DFT results

Zn2GeSiN4 in I-4 by DD-RSH-CAM → theoretical band gap 4.57 eV
hexagonal LiCuS in P6_3/mmc by hybrid DFT (HSE06) → theoretical band gap 2.15 eV [experimental value: LiCuS (phase not stated): optical gap = 2.5 eV (assuming forbidden direct transition, sputtered film, optical transmission and reflection)]
wurtzite cadmium(II) selenide in P6_3mc, -1% uniaxial strain along [1-100] by GW (G0W0 from PBEsol) → theoretical band gap 1.19 eV [experimental value: unstrained CdSe (hexagonal, P63mc): band gap = 1.8 eV]
In2Al4P3As3 in P3m1 by HISS+SOC → theoretical band gap 1.48 eV
tetragonal strontium thioaluminate in I422, -0.8% biaxial strain in the (110) plane by DFT-LDA → theoretical band gap 3.61 eV
hexagonal Zr4AuAlN2 in P-6m2 by DFT (r2SCAN) → theoretical band gap 0.00 eV
rhombohedral BaB2GeO6 in R-3, -0.75% uniaxial strain along [0001] by DD-RSH-CAM → theoretical band gap 8.55 eV
ilmenite-type calcium metastannate, -2% biaxial strain in the (0001) plane by hybrid DFT (HSE06) → theoretical band gap 5.07 eV [experimental value: unstrained CaSnO3 (R-3): band gap = 4.4 eV (powder, optical absorption)]
cubic NiZnGaAl in F-43m by HSE12s → theoretical band gap 0.00 eV
orthorhombic PbGe in Pmma by HISS → theoretical band gap 0.00 eV
rhombohedral Zn2AlGa3O8 in R-3m by HSE12s → theoretical band gap 5.18 eV
rhombohedral Mg2NiAu3 in R-3m by DFT (r2SCAN) → theoretical band gap 0.00 eV
hexagonal Cd2Cu2SiGe in P-6m2 by hybrid DFT (HSE06) → theoretical band gap 0.00 eV
orthorhombic NbNi2 in Cmcm, +1.6% biaxial strain in the (001) plane by hybrid DFT (HSE06) → theoretical band gap 0.00 eV
hexagonal Hf2N2S in P6_3/mmc by DFT-LDA → theoretical band gap 0.77 eV
hexagonal HfCuGa in P-6m2 by hybrid DFT (HSE06) → theoretical band gap 0.00 eV
RuPtGaAl in F-43m by hybrid DFT (HSE06) → theoretical band gap 0.00 eV
orthorhombic Ti2NbAl5 in Pmm2 by hybrid DFT (HSE06) → theoretical band gap 0.00 eV
cubic ZrAuGa in F-43m by evGW@r2SCAN → theoretical band gap 0.90 eV
cubic MoTi in Pm-3m by HSEsol → theoretical band gap 0.00 eV
orthorhombic PtAu3 in Pmm2 by hybrid DFT (HSE06) → theoretical band gap 0.00 eV
monoclinic AlInSi2O7 in C2 by hybrid DFT (HSE06) → theoretical band gap 5.46 eV
hexagonal IrRu3 in P6_3/mmc by HISS → theoretical band gap 0.00 eV
monoclinic Mg3CdS3Se in Cm by DD-r2SCANH → theoretical band gap 4.31 eV